First-principles data

Zn2Ca2Sr3Ba5 [I4mm, No. 107], ordered, space group I4mm, 47% unlike pairs by r²SCAN → E_f -0.06 eV/atom
ZrSrN2 [I-42d, No. 122], under 3 GPa pressure by HSE06 → calculated minimum vertical band gap 3.612 eV, direction-averaged hole mass mh (harmonic mean) 1.013 mₑ
Al5BP6 [C2/m, No. 12] by PBEsol → E_f -0.15 eV/atom
rutile-type PdF2 [P42/mnm, No. 136], relaxed from the rutile structure by r²SCAN → E_f -1.26 eV/atom [measured: formation enthalpy -495 kJ/mol (at 298 K, by solution calorimetry)]
CrCo3 [I4/mmm] by PBEsol (remark: doubtful) → atomic volume 10.2 Å3/atom
CmS2 [P21/m, No. 11], -1.6% axial strain in the [001] direction by PBEsol → calculated E_gap 0.00 eV
Pb3ZnPd4Sr2 [P-4m2, No. 115] by WC (remark: doubtful: it includes the strain energy of another functional's geometry) → E_f -0.48 eV/atom
AuCd6 [R-3, No. 148], using the Cd6Cu cell parameters by PBEsol → K0 71 GPa
Ga2InZn3Ru8Ti2 [I4/mmm, No. 139] by PBEsol → calculated E_gap 0.00 eV
Li6Ni [R-3m, No. 166] by RPA@r2SCAN → E_f 0.09 eV/atom
Ag4Ni [I4/mmm, No. 139] by PET-OMat-S (machine-learned potential) → E_f 0.11 eV/atom
Lu3PdNi2 [P4/mmm], +2% biaxial strain in the (100) plane by HSE06 → calculated E_gap 0.00 eV